First-principles data

formula	space group	system	functional	result	measured
hexagonal tungstia	#191	-	AM05	mean atomic volume 15.1 A^3/atom	volume = 14.99 Å³/atom (diffraction)
Ni2AgAl4	R3m	on the lattice of Ni2CuAl4	DFT-HSE06	calculated energy gap 0.00 eV	-